BEEF-vdW gives La-326 [I4/mmm, tetragonal] a volume per atom of 14.2 Å^3/atom. In experiments on it, the volume is 13.83 Å³/atom (298 K, diffraction).
DD-RSH-CAM predicts that rubidium tribromoplumbate [R-3c, rhombohedral] has a calculated minimum direct energy gap of 3.680 eV.
DFT-r2SCAN predicts that Pd2CuIn [P4/mmm, tetragonal] (-2% biaxial strain in the (110) plane) has a volume per atom of 15.0 Å^3/atom.
EAM (force field) gives Co3Ni2Cu [C2/m, monoclinic] a volume per atom of 11.2 Å^3/atom.